Computed values

formula	space group	case	method	result	lab value
NiZn	P4/mmm, No. 123	on the lattice of PdZn	PBEsol	elastic constant C13 52.29 GPa; elastic constant C33 83.67 GPa; elastic constant C44 58.40 GPa; largest on-site spin moment 0.000 Bohr magnetons; ν_H 0.248; speed of sound (longitudinal, polycrystalline) 3.892 km s⁻¹	-
cubic NNb	-	-	r2SCAN	mean atomic volume 10.7 Å³ per atom	volume = 10.57 Å³/atom (diffraction)
Mo	Im-3m, No. 229	-	revPBE	elastic constant C44 103.5 GPa	C44 = 109 GPa (body-centered cubic, quoted earlier experiment)
MoS2	-	sheet, +2.4% biaxial strain in its plane	r2SCAN	electron affinity (EA) 4.83 eV	-